First-principles data

Compound	Space group	Case	lab value	Method	Remark	Result
1T-palladium ditelluride	-	+3% biaxial (10-10) strain at constant perpendicular cell length	-	DFT (LDA)	-	DOS within ~0.2 eV of EF 0.482 states/eV per atom; Fermi-surface average of vF 6.135 10⁵ m/s; energy relative to the unstrained structure 18.91 meV atom⁻¹; half-trace of the in-plane stress tensor (compression negative) 3.930 GPa
LuSe3	Cmcm	-	-	vdW-DF2	-	DOS within ~0.2 eV of EF 0.178 states/eV per atom
Sc4PtZnAlGa	R3m	-	-	DFT-PBEsol	-	ΔEf -0.68 eV per atom
Hf3Pb	Cmcm	-	-	DFT-PBEsol	-	DOS within ~0.2 eV of EF 0.782 states/eV per atom
Ni4Au2Ag3	C2/m	-	-	EAM (force field)	-	lowest ω_opt(Γ) (< 0 if imaginary) 58.03 cm-1
AgInSn	C2/m	under uniaxial strain of -1% in the [001] direction	-	r2SCAN+SOC	-	DOS within ~0.2 eV of EF 0.438 states/eV per atom
Os4FeGa5	P4/mmm	-	-	PET-OMat-S (machine-learned potential)	without LO-TO splitting	highest phonon wavenumber at q = 0 (without LO–TO splitting) 223 cm-1
Sn2V2SSe7	P3m1	constrained to the Ti2V2SSe7 lattice	-	HSE06+D3(BJ)	-	maximum spin magnetic moment on a single atom 1.385 Bohr magnetons
Ga7P2AsSb4	R3m	-	-	MS-PBEl	doubtful: it includes the strain energy of another functional's geometry	ΔEf -0.17 eV per atom
Ca3As2	P63/mmc	-	-	DFT (LDA)	-	strong-absorption onset (α = 10 μm⁻¹) 2.082 eV; R(589 nm) 33.03 %; RI at 589 nm 3.626; extinction coefficient k at 589 nm 0.507; RI at 193 nm 1.254; extinction coefficient k at 193 nm 1.746
SnMo3S2Se6	P3m1	-	-	rev-vdW-DF2	-	DOS within ~0.4 eV of EF 0.191 states/eV per atom
RuCu2O5	I4mm	-2.4% biaxial strain in the (001) plane, other dimensions held	-	rev-vdW-DF2	-	mean nearest-neighbor separation 1.841 Å; shortest Cu–X distance (X in the first shell) 1.897 Å; d_max from Cu to its first coordination shell 1.898 Å
SrCaY4O8	Amm2	biaxially strained by +1.2% in the (001) plane	-	DFT-HSE06	-	computed lowest direct band-gap energy E_dir 4.778 eV
CrRh4NiZn2	P4/mmm	-	-	DFT-PBEsol	-	ΔEf -0.13 eV per atom
ordered RuGe0.4Si0.6	P2/m	-	-	DFT-PBEsol	-	mean first-shell distance at the Ru site 2.705 Å
C18H12N2Te2	C2	-	-	r2SCAN+D3(BJ)	-	conduction-band effective mass 1.11 m₀
Mn2CSb	P63/mmc	-	-	DFT-HSE06	-	DOS within ~0.2 eV of EF 0.377 states/eV per atom; spin polarisation near the Fermi level 27.00 %; maximum spin magnetic moment on a single atom 3.974 Bohr magnetons
InGa3Al2As2Sb4	P1	under uniaxial strain of -1% in the [010] direction	-	DFT-HSE06	-	d_max from Ga to its first coordination shell 2.678 Å; mean transverse strain ε_trans 0.138 %
GaSeO	P1	-	-	DFT-r2SCAN	doubtful: the k-mesh, or the interpolation on it, may be too coarse	lowest ω_opt(Γ) (< 0 if imaginary) 49.58 cm-1
MgV2B6	P6/mmm	-	-	AM05	-	DOS within ~0.2 eV of EF 0.255 states/eV per atom
NpCl3	P63/m	-	volume = 25.36 Å³/atom (diffraction)	AM05+U	-	cell volume per atom 25.5 Å³/atom
MnNi5	Imm2	-	-	DFT-PBEsol	not the ground state	magnetic moment per atom 0.20 μ_B/atom
CdSiN2	I-42d	-	-	DFT-PBEsol	-	computed lowest direct band-gap energy E_dir 2.309 eV
C5H5N3O	P-1	-	-	r2SCAN+D3(BJ)	-	computed energy band gap 2.52 eV
InAl7P2As6	Pm	-	-	HLE17	-	computed energy band gap 2.27 eV
SrIrNi	Imma	+1.6% uniaxial strain along [100]	-	DFT-HSE06	-	cell volume per atom 17.8 Å³/atom
YTaNi2Sn2	R3m	-	-	DFT-PBEsol	-	cell volume per atom 19.0 Å³/atom
Hf6NO	R-3	-	-	BLYP	-	DOS within ~0.2 eV of EF 0.537 states/eV per atom
CaS2C2O6Br6	R-3	-	-	HSE06+BSE	-	binding energy of the lowest zero-momentum exciton 1.438 eV; EX (lowest bright state) 3.553 eV; n_BSE(589 nm) 2.004
SrAuAs	P-6m2	-	-	DFT-r2SCAN	-	C13 23.61 GPa; C33 91.24 GPa; C44 23.90 GPa; ν (Hill average) 0.279; polycrystalline P-wave velocity 3.663 km/s; isotropic aggregate VS 2.030 km/s
Ta3WB3	R3m	at p = 3 GPa	-	DFT-r2SCAN	-	lattice constant a 3.203 Å; c-axis length 30.13 Å; density 14.13 g/cm³; mean nearest-neighbor separation 2.224 Å; shortest B–X distance (X in the first shell) 2.197 Å; d_max from B to its first coordination shell 2.460 Å
Zr4Cu4Si3Ge	Pm	-	-	WC	-	DOS within ~0.4 eV of EF 0.453 states/eV per atom